{"formula": "L12 InPt3", "xc": "r²SCAN+D3(BJ)", "density of states within about 0.2 eV of the Fermi level [states/eV per atom]": 0.703, "mean Fermi velocity [10⁵ m/s]": 4.267}
{"formula": "Bi2Al5As2Sb", "sg": "R3m", "xc": "DFT (r2SCAN)", "mean electron effective mass [m_e]": 0.08}
{"formula": "Al5GaN5P", "sg": "P3m1", "case": "(0001)-plane biaxial strain: +2%", "xc": "hybrid DFT (HSE06)", "density of states within about 0.4 eV of the Fermi level [states/eV per atom]": 0.024}
{"formula": "calcium copper phosphide (CaCu2P2)", "sg": "P-3m1", "xc": "DFT (PBEsol)", "formation energy [eV/atom]": -0.52}
{"formula": "AlGaMgSe2STe", "sg": "P1", "xc": "PET-OMAD-S+D3(BJ) (machine-learned potential)", "formation energy [eV/atom]": -0.78}
{"formula": "fluorite-type In2Au", "xc": "SOGGA11", "lowest optical phonon at the zone centre (negative if imaginary) [cm⁻¹]": 120.8}
{"formula": "TiZnAl", "sg": "P-6m2", "xc": "SevenNet-l3i5 (machine-learned potential)", "lowest optical phonon at the zone centre (negative if imaginary) [cm⁻¹]": 132.1}
{"formula": "beta-plumbic oxide", "case": "(100)-plane biaxial strain: +1.2%", "xc": "DFT (LDA)", "remark": "doubtful: the gap is so narrow that the bands may be crossed or inverted", "calculated band gap [eV]": 0.11, "lab value": "unstrained PbO2 (β, P42/mnm): optical gap 1.7 eV"}
{"formula": "Y6Zn3AlGa2", "sg": "Immm", "case": "+2.4% uniaxial strain along [001]", "xc": "PET-OMat-S (machine-learned potential)", "remark": "without LO-TO splitting", "highest zone-center phonon frequency [cm-1]": 252}
{"formula": "TaNb2Mo2Rh", "sg": "I4mm", "xc": "hybrid DFT (HSE06)", "density of states within about 0.4 eV of the Fermi level [states/eV per atom]": 0.470, "shear modulus (Hill average) [GPa]": 69.56, "Young's modulus (Hill average) [GPa]": 190.2, "highest zone-centre vibration of the computed cell [cm⁻¹]": 279.6, "Poisson's ratio (Hill average)": 0.367, "longitudinal speed of sound in a polycrystal [km/s]": 5.435}
{"formula": "RhGeO4", "sg": "Cmmm", "xc": "hybrid DFT (HSE06)", "volume [Å³/atom]": 9.8}
{"formula": "sodium barium tantalum oxide (NaBa2TaO5)", "sg": "Immm", "xc": "DFT (PBEsol)", "volume [Å³/atom]": 16.9}
{"formula": "Ti3MoRu2", "sg": "Cmmm", "xc": "DFT (r2SCAN)", "density of states within about 0.2 eV of the Fermi level [states/eV per atom]": 0.744}
{"formula": "lanthanum lutetium cobalt silicide (LaLuCo2Si2)", "sg": "Imma", "case": "-2.4% strain applied along the [100] axis", "xc": "hybrid DFT (HSE06)", "remark": "doubtful", "calculated band gap [eV]": 0.20}
{"formula": "strontium gold phosphide (SrAu2P)", "sg": "I-4m2", "xc": "PET-OMat-S (machine-learned potential)", "remark": "without LO-TO splitting", "highest zone-center phonon frequency [cm-1]": 302}
{"formula": "Ti-Pt-Zn compound TiPtZn", "sg": "P4/nmm", "xc": "LDA (VWN)", "calculated band gap [eV]": 0.00}
{"formula": "magnesium yttrium scandium phosphide (MgY2ScP)", "sg": "P4/mmm", "xc": "DFT (r2SCAN)", "density [g/cm³]": 3.266, "mean distance to the nearest neighbour [Å]": 2.786, "lattice constant a [Å]": 5.347, "lattice constant c [Å]": 4.944, "mean distance from the P site to its 6 nearest neighbours [Å]": 2.606}
{"formula": "Li2CuPS4", "sg": "I-4", "xc": "hybrid DFT (HSE06)", "remark": "doubtful: it includes the strain energy of another functional's geometry", "formation energy [eV/atom]": -0.82}
{"formula": "TiWPtCu", "sg": "Pmmm", "xc": "DFT (r2SCAN)", "electron-phonon coupling constant λ": 0.451, "electrons' mean free path at 300 K [nm]": 5.868}
{"formula": "SnCdAg2STe3", "sg": "Cm", "case": "-1% strain applied along the [010] axis", "xc": "DFT (PBEsol)", "remark": "without LO-TO splitting", "highest zone-center phonon frequency [cm-1]": 288}
{"formula": "AlBN2", "sg": "Cm", "case": "(001)-plane biaxial strain: +0.75%", "xc": "DSH", "calculated band gap [eV]": 4.92}
{"formula": "scandium copper telluride (ScCuTe2)", "sg": "P-421m", "xc": "TM", "volume [Å³/atom]": 24.1}
{"formula": "AsOCl", "sg": "P4/nmm", "xc": "SevenNet-0+D3(BJ) (machine-learned potential)", "volume [Å³/atom]": 17.3}
{"formula": "cadmium copper oxide (CdCuO2)", "sg": "I-42d", "xc": "DFT (r2SCAN)", "formation energy [eV/atom]": -0.80}
{"formula": "scandium sulfide (Sc2S)", "sg": "P-3m1", "xc": "hybrid DFT (HSE06)", "remark": "without LO-TO splitting", "highest zone-center phonon frequency [cm-1]": 337}
{"formula": "Bi3Sb2Te", "sg": "P-3m1", "xc": "DFT (PBEsol)", "bulk modulus [GPa]": 57}
{"formula": "Ir4S3OCl4", "sg": "P3m1", "xc": "rVV10", "volume [Å³/atom]": 19.1}
{"formula": "Co2LuBGe", "sg": "I4mm", "xc": "DFT (PBEsol)", "bulk modulus [GPa]": 165}
{"formula": "Cd4SSeTe2", "sg": "P-42m", "case": "+6.75% shear, axes [001] and [100]", "xc": "PET-OMAD-S+D3(BJ) (machine-learned potential)", "energy relative to the unstrained cell [meV/atom]": 7.498, "shear stress [GPa]": 1.238}
{"formula": "cadmium metaborate (CdB2O4)", "sg": "Cccm", "case": "-1.6% strain applied along the [100] axis", "xc": "DFT (r2SCAN)", "energy relative to the unstrained cell [meV/atom]": 3.549, "uniaxial stress, positive in tension [GPa]": -7.563}
{"formula": "aluminium arsenide (AlAs)", "case": "+4.5% shear, axes [001] and [110]", "xc": "hybrid DFT (HSE06)", "calculated band gap [eV]": 1.87, "lab value": "unstrained AlAs (F-43m): band gap 2.16 eV"}
{"formula": "rhombohedral LaGaO3", "sg": "R-3c", "case": "+3.6% biaxial strain in the (0001) plane", "xc": "hybrid DFT (HSE06)", "calculated band gap [eV]": 4.70, "lab value": "unstrained LaGaO3 (orthorhombic perovskite, Pnma): band gap 4.4 eV"}